Calculated properties

formula, symmetry, system, method, result, experiment
C49 TiSi2, -, -2% biaxial strain in the (100) plane, DFT-r2SCAN, average volume per atom 13.8 A^3/atom, unstrained TiSi2 (Fddd): volume 14.14 Å³/atom (diffraction)
Rb2Ag2HfS4, C222, -, DFT-r2SCAN, "calculated direct gap Eg,dir 2.768 eV", -